Computed values

SevenNet-0 (machine-learned potential) gives tetragonal Ru₂PtCuAl₂ (space group P4/mmm, tetragonal) a formation energy of -0.46 eV/atom. DFT (r2SCAN) predicts that monoclinic ScInN₂ (space group C2/m, monoclinic) (-0.75% biaxial strain in the (001) plane) has an electron effective mass of 0.47 m_e. GW (G0W0 from PBE) predicts that rutile ZnF₂ (space group P4₂/mnm, tetragonal) (+1.6% uniaxial strain along [100]) has a theoretical smallest direct gap of 6.877 eV. Experimentally, unstrained ZnF2 (P42/mnm) has a band gap of 7.0 eV. PET-OMat-S (machine-learned potential) predicts that orthorhombic HfTaNbN₃ (space group Imm2, orthorhombic) has a volume of 11.2 Å³/atom. r2SCAN+D3(BJ) predicts that ZrTiSe4 (space group P2/m) (remark: doubtful: the gap is so narrow that the bands may be crossed or inverted) has a theoretical band gap of 0.04 eV. PET-OMat-S (machine-learned potential) predicts that CdZnS2 (space group P-4m2) (+1% uniaxial strain along [110]) has a volume of 23.1 Å³/atom. DFT (LDA) predicts that zinc-blende GaSb (space group F-43m) has a volume of 27.8 Å³/atom. DFT (r2SCAN) gives hexagonal SiGe (space group P-6m2, hexagonal) (-0.8% uniaxial strain along [11-20]) a theoretical band gap of 0.25 eV. Experiment gives Si0.5Ge0.5 (alloy, amorphous) an optical gap of 1.45 eV (film, hydrogenated a-Si,Ge:H, about 50 at.% Ge, glow discharge, Tauc plot). SCAN predicts that orthorhombic Zn₃PSb (space group Pmm2, orthorhombic) (+2.4% biaxial strain in the (001) plane) has a density of states within about 0.2 eV of the Fermi level of 0.161 states/eV per atom. DFT-PBE predicts that orthorhombic GaAlNSb (space group Pmm2, orthorhombic) has a density of 5.084 g/cm³, a mean distance to the nearest neighbour of 2.159 Å, a lattice constant a of 3.260 Å, a lattice constant b of 4.063 Å, a lattice constant c of 5.732 Å and a mean distance from the N site to its 4 nearest neighbours of 2.028 Å. DFT-PBE gives orthorhombic NbMoIrAg (space group Pmm2, orthorhombic) a lowest optical phonon at the zone centre (negative if imaginary) of 90.35 cm⁻¹. SevenNet-l3i5 (machine-learned potential) predicts that monoclinic Cs₂O₆BrCl (space group Cm, monoclinic) has a formation energy of -0.72 eV/atom. DFT-PBE gives monoclinic MnFe₃ (space group C2/m, monoclinic) (remark: doubtful) a lattice constant a of 8.294 Å, a lattice constant b of 2.475 Å, a lattice constant c of 4.356 Å, a density of 8.377 g/cm³, a mean distance to the nearest neighbour of 2.475 Å and a β of the conventional cell of 99.49 °. MACE-MPA-0 (machine-learned potential) predicts that Hf2NbTi5Si8 (space group Pmm2) has a lowest optical phonon at the zone centre (negative if imaginary) of -64.40 cm⁻¹. DFT (r2SCAN) gives ZrSiC2 (space group R3m) (+2.25% uniaxial strain along [0001], other dimensions held) a mean distance to the nearest neighbour of 1.994 Å, a shortest distance from Zr to its first shell of neighbours of 2.130 Å and a longest distance from Zr to its first shell of neighbours of 2.303 Å. hybrid DFT (HSE06) gives orthorhombic Hg₂MgSeTe₂ (space group Imm2, orthorhombic) a theoretical band gap of 0.74 eV. DFT-PBEsol predicts that a two-dimensional structure of GaSe has a mean in-plane Young's modulus of the sheet of 70.98 N/m. DFT-PBEsol gives monoclinic Au₇Cu (space group C2/m, monoclinic) (+3% biaxial strain in the (100) plane, other dimensions held) a mean in-plane stress, positive in tension of 8.863 GPa. PET-OMAD-S (machine-learned potential) gives hexagonal BaPd₅ (space group P6/mmm, hexagonal) a volume of 18.8 Å³/atom. rigid-ion Morse (force field) predicts that CoTiO3 (space group R-3) (+1.5% biaxial strain in the (10-10) plane) has a volume of 10.8 Å³/atom. As measured, unstrained CoTiO3 (R-3) has a volume of 10.27 Å³/atom (diffraction). PBE0 predicts that orthorhombic SrCaTi₂O₆ (space group Cmcm, orthorhombic) (+2% biaxial strain in the (001) plane) has a theoretical smallest direct gap of 4.171 eV. DFT (r2SCAN) gives orthorhombic CoAuSi₂ (space group Pmn2₁, orthorhombic) (remark: doubtful: it includes the strain energy of another functional's geometry) a formation energy of -0.03 eV/atom. PET-OMat-S (machine-learned potential) predicts that rhombohedral Ni₄AuCuSn₂ (space group R-3m, rhombohedral) (remark: without LO-TO splitting) has a highest zone-center phonon of 210 cm-1. rSCAN predicts that hexagonal close-packed Rh (at 3 GPa) has a theoretical band gap of 0.00 eV. As measured, Rh (Fm-3m) at ambient pressure has a band gap of 0 eV (a metal, no gap). DFT (r2SCAN) gives tetragonal SnWO₅ (space group I4mm, tetragonal) (at 12 GPa) a volume of 16.6 Å³/atom. DFT-PBEsol predicts that ZnSe (+2% uniaxial strain along [111]) (remark: doubtful) has a mean electronic relative permittivity of 7.487 and a long-wavelength refractive index (mean over directions) of 2.736. In the lab, unstrained ZnSe (F-43m) shows a refractive index of 2.41 (at 10600 nm). In the lab, unstrained ZnSe (zincblende, F-43m) shows an electronic permittivity of 6.2 (300 K). DFT-PBEsol predicts that B2 NiZr has a volume of 15.9 Å³/atom. Experiment gives NiZr (Cmcm) a volume of 16.65 Å³/atom (diffraction). PBE0 gives monoclinic Ge₂SiN₄ (space group P2₁/m, monoclinic) a theoretical smallest direct gap of 4.873 eV. DFT-PBE predicts that hexagonal Ti₄TeO₃ (space group P-6m2, hexagonal) has a formation energy of -1.60 eV/atom. DFT-PBE predicts that trigonal LaInS₃ (space group P3m1, trigonal) has a density of 4.155 g/cm³, a mean distance to the nearest neighbour of 2.726 Å, a lattice constant a of 4.108 Å, a lattice constant c of 9.568 Å and a mean distance from the In site to its 4 nearest neighbours of 2.693 Å. In the lab, LaInS3 (orthorhombic, Pbam) shows a density of 4.73 g/cm³ (directly measured density). DFT-PBEsol predicts that tetragonal Li₅ZrNAs₂ (space group P4/mmm, tetragonal) (remark: doubtful: the k-mesh, or the interpolation on it, may be too coarse) has a density of states within about 0.2 eV of the Fermi level of 0.108 states/eV per atom. rev-vdW-DF2 predicts that orthorhombic InB₇N₈ (space group Cmm2, orthorhombic) (at 2 GPa) has a longest distance from In to its first shell of neighbours of 1.889 Å and a change in volume of -4.617 %.